## monoclinic Mg$_2$GeSiO$_6$ (space group Cc)
DFT (PBEsol) results
E$_f$: -2.5 eV/atom

## monoclinic MnFe$_7$ (space group P2/m)
PET-OMat-S (machine-learned potential) results
E$_f$: 0.0 eV/atom

## rhombohedral ordered InAs$_{0.2}$Sb$_{0.8}$ (space group R3m), same cell size and shape as Ga$_5$AsSb$_4$
DFT (PBEsol) results
remark: doubtful
electronic DOS in a window of about ±0.2 eV centered on the Fermi energy: 0.023 states/eV per atom

## rhombohedral Hg$_5$S$_2$Se$_2$Te (space group R3m)
DFT (PBE) results
cell volume per atom: 30 Å³/atom

## orthorhombic ordered Hf$_{0.25}$Zr$_{0.75}$O$_2$ (space group C222)
PBEsol+U results
remark: doubtful
m$_h$* (harmonic average over directions): 1.163 m0

## wurtzite ZnS (space group P63mc)
DFT-LDA results
bulk modulus B$_0$: 85 GPa
expt.: bulk modulus 80 GPa (energy-dispersive x-ray diffraction in a diamond anvil cell)

## monoclinic Ga$_2$Al$_2$NP$_3$ (space group Pm)
PET-OMAD-S (machine-learned potential) results
Debye temperature (elastic): 472.9 K

## MnAg2Sn (space group Fm-3m)
SevenNet-l3i5 (machine-learned potential) results
elastic stiffness coefficient c$_{11}$: 85.51 GPa
elastic stiffness coefficient c$_{12}$: 101.2 GPa
elastic stiffness coefficient c$_{44}$: 28.29 GPa

## monoclinic Sc$_2$AlN$_3$ (space group C2/m)
r2SCAN meta-GGA results
cell volume per atom: 10 Å³/atom

## cubic La$_3$TlC (space group Pm$\bar{3}$m)
DFT (PBEsol) results
calculated bandgap energy: 0.0 eV

## antimony(III) sulfide (Sb$_2$S$_3$), 2D sheet
revPBE+D3(BJ) results
electron affinity χ: 4.3 eV

## TiSSe, 2D sheet, biaxial in-plane strain ε = +2.4%
DFT-LDA results
electronic DOS in a window of about ±0.2 eV centered on the Fermi energy: 0.223 states/eV per atom
strain energy: 8.734 meV per atom
average in-plane stress σ$_{2D}$ (+ tensile, − compressive): 1.893 N/m